DFT (r2SCAN) predicts that triclinic Mo$_{8}$CrW (space group P$\bar{1}$) has a density of states within about 0.4 eV of the Fermi level of 0.635 states/eV per atom, a highest zone-centre vibration of the computed cell of 274.1 cm⁻¹ and an energy of mixing from Mo4Cr and Mo4W in the I4/m structure of 6.277 meV/atom.
r2SCAN+SOC predicts that TiTaNb2N4 (space group P4mm) has a volume of 10 Å³ per atom.
DFT (PBEsol) gives hexagonal Sc$_{3}$Al$_{4}$Ge$_{2}$ (space group P$\bar{6}$2m) a density of states within about 0.2 eV of the Fermi level of 0.498 states/eV per atom, a shear modulus (Hill average) of 53.24 GPa, a Young's modulus (Hill average) of 133.8 GPa, an elastic constant C11 of 159.5 GPa, an elastic constant C12 of 56.14 GPa and an elastic constant C13 of 64.38 GPa.
RPA@r2SCAN predicts that WMoSiN (space group Pmm2) has an energy of formation of -0.1 eV per atom.
PBEsol+D3(BJ) gives hexagonal Al$_{2}$C (space group P6$_{3}$/mmc) a density of states within about 0.2 eV of the Fermi level of 0.064 states/eV per atom.
r2SCAN+D3(BJ) predicts that triclinic In$_{6}$Te$_{3}$Se$_{2}$S (space group P1) has a hole mass (harmonic mean over directions) of 0.287 m_e, a highest zone-centre vibration of the computed cell of 257.4 cm⁻¹ and an energy of mixing from In2TeSe and In2TeS in the Cm structure of -0.182 meV/atom.
DFT-LDA predicts that L12 Pt$_{3}$Ag (space group Pm$\bar{3}$m) (+0.8% uniaxial deformation along [001]) has a lowest optical phonon at the zone centre (negative if imaginary) of 124.5 cm⁻¹.
PET-OMat-S (machine-learned potential) gives monoclinic SnGe (space group C2/m) (at 2 gigapascals) a volume of 29 Å³ per atom.
DFT (PBEsol) predicts that orthorhombic BeSiN$_{2}$ (space group Pna2$_{1}$) (at 5 gigapascals) has a volume of 8 Å³ per atom. Experiment gives BeSiN2 (Pna21) at ambient pressure a volume of 8.36 Å³/atom (diffraction).
vdW-DF3-opt1 predicts that rhombohedral KAlSbH (space group R3m) has an energy of formation of -0.4 eV per atom.
DFT (PBEsol) gives SnGe2STe2 (space group Cm) a volume of 25 Å³ per atom.
MS1 gives K3MgCuBiO6 (space group C2) a net moment of 0.1 μB per atom.
WC gives monoclinic RbCrTeS (space group Cm) a largest spin moment on one atom of 3.104 μB.
HLE17 predicts that monoclinic MgVI$_{3}$Br (space group C2/m) has a net moment of 0.5 μB per atom.
PET-OMat-S (machine-learned potential) predicts that RuCo2Ag (space group P3m1) (at 9 GPa) has a volume of 13 Å³ per atom.
r2SCAN+rVV10 gives tetragonal PdIn$_{2}$ (space group I4/mcm) (remark: doubtful) a density of states within about 0.2 eV of the Fermi level of 0.353 states/eV per atom.